## WFe3Si2 [P4/mmm], -0.75% uniaxial strain along [100]
hybrid DFT (HSE06) results
remark: without LO-TO splitting
top optical phonon: 482 cm-1

## Ag6N2O6SeS [R3]
DFT (PBEsol) results
remark: without LO-TO splitting
top optical phonon: 992 cm-1

## ordered In$_{0.5}$Ga$_{0.5}$SeI [Cm, No. 8], biaxial ε$_∥$ = +1.5%, (010) plane
r2SCAN+D3(BJ) results
remark: without LO-TO splitting
top optical phonon: 263 cm-1

## LaNi2P2 [I4/mmm], at 6 GPa
DFT (PBEsol) results
remark: without LO-TO splitting
top optical phonon: 351 cm-1

## VSe2 [P63mc]
r2SCAN+D3(BJ) results
remark: doubtful; without LO-TO splitting
top optical phonon: 324 cm-1

## CdHg$_5$Te$_6$ [P3m1, No. 156], under uniaxial strain of +1.6% in the [0001] direction
Stillinger-Weber (force field) results
remark: without LO-TO splitting
top optical phonon: 196 cm-1

## Pt2CuSi [P4/mmm]
MACE-MPA-0 (machine-learned potential) results
remark: without LO-TO splitting
top optical phonon: 264 cm-1

## SeTe2 [P1]
r2SCAN+D3(BJ) results
remark: without LO-TO splitting
top optical phonon: 176 cm-1

## V$_3$Ag$_4$ [P6/mmm, No. 191]
DFT (PBEsol) results
remark: without LO-TO splitting
top optical phonon: 274 cm-1

## AgCuSb [F-43m]
DFT (r2SCAN) results
remark: without LO-TO splitting
top optical phonon: 175 cm-1

## ThOHI [R$\bar{3}$m, No. 166]
rVV10 results
remark: without LO-TO splitting
top optical phonon: 1191 cm-1

## Zr$_6$ScGa$_2$P$_3$ [C2/m, No. 12]
DFT (PBEsol) results
remark: without LO-TO splitting
top optical phonon: 433 cm-1

## ordered Hf$_{0.5}$Zr$_{0.5}$Br$_4$ [P2, No. 3]
rVV10 results
remark: without LO-TO splitting
top optical phonon: 270 cm-1

## CaFe2Si2N [I4/mmm]
DFT (PBEsol) results
remark: without LO-TO splitting
top optical phonon: 960 cm-1

## SrLa$_2$Se$_3$ [P$\bar{3}$m1, No. 164]
PET-OMat-S (machine-learned potential) results
remark: without LO-TO splitting
top optical phonon: 181 cm-1

## Zn6SeSTe4 [I222, orthorhombic], ε_biax = -2.4% in the (010) plane, all other strains zero
PET-OMat-S+D3(BJ) (machine-learned potential) results
remark: without LO-TO splitting
top optical phonon: 301 cm-1

## CsRb$_2$Ir$_3$Te$_6$ [Cm, No. 8]
MACE-MPA-0 (machine-learned potential) results
remark: without LO-TO splitting
top optical phonon: 168 cm-1

## Mg$_2$Zn$_5$S$_7$ [R3m, No. 160]
PET-OMat-S (machine-learned potential) results
remark: without LO-TO splitting
top optical phonon: 389 cm-1

## SrAg$_5$ [P6/mmm, No. 191], biaxial ε$_∥$ = -3%, (11$\bar{2}$0) plane
CHGNet 0.3.0 (machine-learned potential) results
remark: without LO-TO splitting
top optical phonon: 180 cm-1

## LaCuSnS$_3$ [P2$_1$/m, No. 11]
hybrid DFT (HSE06) results
remark: doubtful: this method may have relaxed the cell to another structure than the given one; without LO-TO splitting
top optical phonon: 293 cm-1

## HfSeTe [C2/m]
rev-vdW-DF2 results
remark: without LO-TO splitting
top optical phonon: 201 cm-1

## ordered Ga$_{0.5}$Al$_{0.5}$Te$_{0.125}$Se$_{0.875}$ [P3m1, No. 156]
r2SCAN+D3(BJ) results
remark: without LO-TO splitting
top optical phonon: 459 cm-1

## La$_2$PdZnAs$_2$O$_2$ [P$\bar{4}$m2, No. 115]
DFT (PBEsol) results
remark: without LO-TO splitting
top optical phonon: 419 cm-1

## In2Ga2PSb3 [P3m1]
DFT (r2SCAN) results
remark: without LO-TO splitting
top optical phonon: 312 cm-1

## alpha-beryllia, under an applied pressure of 2 GPa
DFT (r2SCAN) results
remark: without LO-TO splitting
top optical phonon: 896 cm-1
experiment: BeO (bromellite, P63mc) at ambient pressure: highest zone-centre phonon 1097 cm⁻¹ (Raman)

## ruthenium(VIII) oxide [I$\bar{4}$2m, No. 121]
r2SCAN+D3(BJ) results
remark: without LO-TO splitting
top optical phonon: 966 cm-1

## rock-salt indium(II) selenide [Fm$\bar{3}$m, No. 225], under uniaxial strain of +3% in the [001] direction
DFT (r2SCAN) results
remark: without LO-TO splitting
top optical phonon: 108 cm-1
experiment: unstrained InSe (gamma (layered), R3m): highest zone-centre phonon 227 cm⁻¹ (Raman)

## Mo$_2$TiSi$_3$ [Amm2, No. 38], under uniaxial strain of +0.75% in the [010] direction
DFT (PBEsol) results
remark: without LO-TO splitting
top optical phonon: 396 cm-1

## Nb$_3$CN$_2$ [I4/mmm, No. 139]
DFT (PBEsol) results
remark: without LO-TO splitting
top optical phonon: 649 cm-1

## Ca$_4$Sc$_6$O$_{13}$ [I$\bar{4}$3m, No. 217]
DFT (PBEsol) results
remark: without LO-TO splitting
top optical phonon: 683 cm-1

## LiHfCu$_4$ [F$\bar{4}$3m, No. 216]
PET-OMAD-S (machine-learned potential) results
remark: without LO-TO splitting
top optical phonon: 361 cm-1

## corundum vanadium trioxide [R$\bar{3}$c, No. 167], biaxial ε$_∥$ = -2%, (10$\bar{1}$0) plane
DFT (PBEsol) results
remark: without LO-TO splitting
top optical phonon: 658 cm-1